DFT results

Cu₃Mn₂Ni₃ (space group P4mm)
functional: PET-OMat-S (machine-learned potential)
remark: without LO-TO splitting
ω_max(Γ): 274 cm-1

ordered HgS₀.₆Se₀.₄ (space group R3m)
functional: Stillinger-Weber (force field)
remark: without LO-TO splitting
ω_max(Γ): 343 cm-1

O₉Pb₃Ti₂Zr (space group Cmmm)
functional: MACE-MPA-0 (machine-learned potential)
remark: without LO-TO splitting
ω_max(Γ): 797 cm-1

Bi₂GeTe₄ (space group I4̄m2)
functional: GFN1-xTB (tight binding)
remark: without LO-TO splitting
ω_max(Γ): 148 cm-1
measured: Bi2GeTe4 (R-3m): highest zone-centre phonon 152 cm⁻¹ (single crystal, 300 K, Raman scattering)

Fe₂Mn₃Ni₅ (space group P4/mmm)
functional: PET-OMat-S (machine-learned potential)
remark: without LO-TO splitting
ω_max(Γ): 257 cm-1

A-lanthana, +2% [112̄0] uniaxial strain
functional: MACE-MPA-0 (machine-learned potential)
remark: without LO-TO splitting
ω_max(Γ): 410 cm-1
measured: unstrained La2O3 (P-3m1): highest zone-centre phonon 408 cm⁻¹ (single crystal, Raman spectroscopy)

STeW (space group R3m), [0001]–[11̄00] shear strain: +2.25%
functional: PBE+D3(BJ)
remark: without LO-TO splitting
ω_max(Γ): 396 cm-1

Nb₂C (diniobium carbide) (space group P3̄m1), (0001) in-plane biaxial strain of -0.5%
functional: PBE
remark: without LO-TO splitting
ω_max(Γ): 612 cm-1

rock salt scandium monocarbide (space group Fm3̄m)
functional: LDA
remark: without LO-TO splitting
ω_max(Γ): 441 cm-1

RuS₂ (ruthenium disulfide) (space group Pa3̄), in the RuSe₂ lattice
functional: r²SCAN
remark: without LO-TO splitting
ω_max(Γ): 326 cm-1

scheelite strontium tungstate, at 8 GPa
functional: PET-OMAD-S (machine-learned potential)
remark: without LO-TO splitting
ω_max(Γ): 928 cm-1
measured: SrWO4 (I41/a) at ambient pressure: highest zone-centre phonon 921 cm⁻¹ (room-temperature Raman scattering)

MgZnSn2O6 (space group R3)
functional: PBEsol
remark: without LO-TO splitting
ω_max(Γ): 610 cm-1

Al₂As₃Ga (space group Imm2), at 4.5 GPa
functional: PBEsol
remark: without LO-TO splitting
ω_max(Γ): 381 cm-1

hcp magnesium, (0001) in-plane biaxial strain of -1%
functional: EAM (force field)
remark: without LO-TO splitting
ω_max(Γ): 322 cm-1
measured: unstrained Mg (hcp, P63/mmc): highest zone-centre phonon 7.23 THz, or 241 cm⁻¹ (290 K, Γ3+ mode, from force-constant fit to measured phonon data)

Si₂Sn₂Sr (space group P3̄m1)
functional: PBEsol
remark: without LO-TO splitting
ω_max(Γ): 268 cm-1

β-AgI (space group P63mc)
functional: PBE
remark: without LO-TO splitting
ω_max(Γ): 109 cm-1
measured: AgI (P63mc): highest zone-centre phonon 112 cm⁻¹ (nanostructure, Raman scattering)

ordered ZnS₀.₄Se₀.₄Te₀.₂ (space group I4̄m2)
functional: Stillinger-Weber (force field)
remark: without LO-TO splitting
ω_max(Γ): 443 cm-1

ordered RbBr₀.₇₅Cl₀.₂₅ (space group Im3̄m)
functional: MACE-MPA-0 (machine-learned potential)
remark: without LO-TO splitting
ω_max(Γ): 91 cm-1

rutile titanium dioxide (space group P4₂/mnm)
functional: LDA
remark: without LO-TO splitting
ω_max(Γ): 816 cm-1
measured: highest zone-centre phonon 826 cm⁻¹ (rutile, B2g, highest Raman-active mode)

Mg2Pt3Zn (space group R-3m)
functional: PBE
remark: without LO-TO splitting
ω_max(Γ): 298 cm-1

HfO₆Pb₂Sn (space group P4/mmm)
functional: SevenNet-0 (machine-learned potential)
remark: without LO-TO splitting
ω_max(Γ): 724 cm-1

ordered Si₀.₅Ge₀.₅ (space group Pmm2)
functional: GFN1-xTB (tight binding)
remark: without LO-TO splitting
ω_max(Γ): 426 cm-1
measured: Si0.5Ge0.5 (diamond-type random alloy, Fd-3m): highest zone-centre phonon 490 cm⁻¹ (film, 300 K, Raman scattering)

zinc blende titanium carbide
functional: PET-OMAD-S (machine-learned potential)
remark: without LO-TO splitting
ω_max(Γ): 570 cm-1

L10 iron palladium (space group P4/mmm)
functional: SevenNet-l3i5 (machine-learned potential)
remark: without LO-TO splitting
ω_max(Γ): 134 cm-1

TaW₂ (space group Fmmm)
functional: PBEsol
remark: without LO-TO splitting
ω_max(Γ): 196 cm-1

Au₂Ti (space group I4/mmm), (001) in-plane biaxial strain of +1.6%, no out-of-plane cell relaxation
functional: PBEsol
remark: without LO-TO splitting
ω_max(Γ): 217 cm-1

fluorite-type magnesium fluoride, -3% [110] uniaxial strain
functional: vdW-DF-cx
remark: without LO-TO splitting
ω_max(Γ): 401 cm-1
measured: unstrained MgF2 (rutile, P42/mnm): highest zone-centre phonon 511.2 cm⁻¹ (single crystal, 300 K, Raman spectroscopy)

SrTiO₃ (STO) (space group R3m)
functional: LDA
remark: without LO-TO splitting
ω_max(Γ): 558 cm-1
measured: SrTiO3 (cubic perovskite, Pm-3m): highest zone-centre phonon 546 cm⁻¹ (earlier experimental reports)

Pb2HgS3 (space group P3m1)
functional: MACE-MPA-0 (machine-learned potential)
remark: without LO-TO splitting
ω_max(Γ): 243 cm-1

BaGeO3 (space group R32)
functional: MACE-MPA-0+D3(BJ) (machine-learned potential)
remark: without LO-TO splitting
ω_max(Γ): 736 cm-1

Ta2As3P (space group Cm)
functional: PET-OMat-S (machine-learned potential)
remark: without LO-TO splitting
ω_max(Γ): 319 cm-1

Pb2CaMoO6 (space group Fm-3m), on the lattice of Ba2CaMoO6
functional: SevenNet-0 (machine-learned potential)
remark: without LO-TO splitting
ω_max(Γ): 761 cm-1